| Compound | Symmetry | Case | observed | Functional | Remark | Result |
|---|---|---|---|---|---|---|
| YAlN2 | R3m | - | - | LDA | - | computed bandgap 1.79 eV |
| ZnAg3 | Imm2 | - | - | PET-MAD-S 1.6 (machine-learned potential) | - | isotropic shear modulus μ (Hill approximation) 31.64 GPa; modulus of elasticity (Hill average) 84.65 GPa; max. Γ phonon freq. (computed cell) 183.8 cm^-1; ν (Hill average) 0.338; longitudinal sound speed in the polycrystalline material 3.640 km s⁻¹; polycrystalline shear wave velocity 1.801 km s⁻¹ |
| ceria (CeO2) | Fm-3m | (111) surface, 6.3 Å film | CeO2 (Fm-3m): electron affinity = 4 eV (from conduction band minimum versus vacuum) | revPBE+D3(BJ) | - | E_vac − E_CBM 4.79 eV |
| rock-salt MnO | Fm-3m | (001) surface, 11.1 Å film | bulk MnO (manganosite, Fm-3m): band gap = 3.6 eV | GGA-PBE | not the ground state | computed bandgap 0.00 eV |
| Ba3SiO5 | I4/mcm | - | - | SevenNet-l3i5 (machine-learned potential) | - | enthalpy of formation -2.87 eV/atom |
| Li2NbBiO6 | R3 | point defect V(Bi)^0, 40-atom supercell, elemental reference states | - | MACE-MPA-0 (machine-learned potential) | - | defect formation energy 4.98 eV |
| V2CP MAX phase (11-20) surface | P6_3/mmc | 4.6 Å slab | - | GGA-PBEsol | - | vacuum work function 4.47 eV |
| Mn2PdNi | - | (110) film, film thickness ~8 Å, plane indexed on the ordered lattice | - | GGA-PBEsol | - | magnetic moment 2.18 μ_B/atom |
| 4H-NbSe2 | P-6m2 | sheet, thickness of 4 layers | bulk NbSe2 (P-6m2): band gap = 0 eV (a metal, no gap) | rev-vdW-DF2 | - | computed bandgap 0.00 eV |
| TaAs2 (100) surface | C2/m | 12.2 Å slab | - | PET-OMAD-S (machine-learned potential) | - | surface energy σ 1.57 J/m² |
| ZrN | P63/mmc | (10-10) surface, 8.2 Å film | ZrN (Fm-3m): work function = 3.9 eV | GGA-PBEsol | - | vacuum work function 3.97 eV |
| CdI2-type PtO2 | - | sheet, thickness of 2 layers | - | LDA | - | cleavage energy E_cl 0.24 J/m² |
| CoSbO4 (100) surface | I-4m2 | 3.9 Å slab | - | GGA-PBE | - | E_vac − E_CBM 6.02 eV |
| ZrTa3C4 | P2_1/m | point defect V(Ta)^0 (site 2 of 3), 32-atom supercell, elemental reference states | - | r²SCAN | - | defect formation energy 4.72 eV |
| Mn2Co21B6 | Fm-3m | point defect Mn(i)^0, supercell size: 29 atoms | - | LDA | - | density of states N(E) averaged over approximately E_F ± 0.4 eV 1.193 states/eV per atom; spin polarization near E_F -12.47 %; net spin magnetisation per cell 23.79 Bohr magnetons; largest on-site spin moment 2.091 Bohr magnetons |
| HfAu2 | I4/mmm | vanadium atom occupying a Hf lattice site, substitution level 1/9 | - | PET-OMat-S (machine-learned potential) | - | substitutional energy 1.51 eV |
| B2 CoFe (110) surface | Pm-3m | 6.0 Å slab | - | r²SCAN | - | magnetic moment 2.35 μ_B/atom |
| r-BN | R3m | sheet, thickness of 2 layers | - | rev-vdW-DF2 | - | cleavage energy E_cl 0.38 J/m² |
| rock-salt RbF | - | - | volume = 22.43 Å³/atom (diffraction) | SevenNet-0 (machine-learned potential) | - | mean atomic volume 23.5 Å³/atom |
| GaAl3O6 | R3 | neutral Ga-on-Al antisite (site 2 of 3), 40-atom cell, from the pure elements | - | GGA-PBE | - | defect formation energy 3.11 eV |
| BaSrHgBi2 | Ima2 | - | - | GGA-PBE | - | density of states N(E) averaged over approximately E_F ± 0.4 eV 0.229 states/eV per atom |
| Nb (111) surface | - | 10.5 Å slab | - | LDA | - | density of states N(E) averaged over approximately E_F ± 0.2 eV 1.296 states/eV per atom |
| ordered FeTe0.5Se1.5 | Pm | - | - | PET-OMat-S (machine-learned potential) | - | polycrystalline shear wave velocity 3.299 km s⁻¹; Debye temperature Θ_D from the average sound velocity 417.5 K |
| CoNi3Si8 | Cmmm | Fe substituting for Ni (site 1 of 2), 1 in 6 | - | GGA-PBEsol | - | substitutional energy -0.39 eV |